Calculated properties

Pt₂Ga₃Sn (R3m) / PET-MAD-S 1.6 (machine-learned potential) / volume: 18.7 Å³/atom
PbCdSSe (P6̄m2), at a pressure of 3 GPa / DFT (LDA) / volume: 28.3 Å³/atom
Pt₃Cd₄ (C2/m), (001) in-plane biaxial strain of -0.5% / PET-OMat-S (machine-learned potential) / volume: 20.9 Å³/atom
CdIn₂SnSb₄ (Cm), (001) in-plane biaxial strain of +1.5% / PET-OMAD-S (machine-learned potential) / volume: 34.9 Å³/atom
VTi₃Si₈ (Pmm2) / RPBE / volume: 14.3 Å³/atom
Pr₂MgSnO₆ (P4/mmm), at a pressure of 10 GPa / PET-OMat-S (machine-learned potential) / volume: 12.2 Å³/atom
L10 NiFe / DFT-PBEsol / volume: 10.7 Å³/atom [experiment: volume 11.49 Å³/atom (diffraction)]
Cu3TeS3Cl (R3m), +0.5% biaxial strain in the (11-20) plane / SevenNet-0 (machine-learned potential) / volume: 20.6 Å³/atom [experiment: unstrained Cu3TeS3Cl (R3m): volume 20.34 Å³/atom (293 K, diffraction)]
In5PAs4 (R3m) / GFN1-xTB (tight binding) / volume: 27.8 Å³/atom
TaW₆ (Fmmm) / GFN1-xTB (tight binding) / volume: 17.0 Å³/atom
hexagonal WC, (0001) in-plane biaxial strain of +1% / DFT-PBEsol / volume: 10.5 Å³/atom [experiment: unstrained WC (P-6m2): volume 10.38 Å³/atom (300 K, diffraction)]
PbZnTe₂ (R3̄m) / DFT (LDA) / volume: 26.8 Å³/atom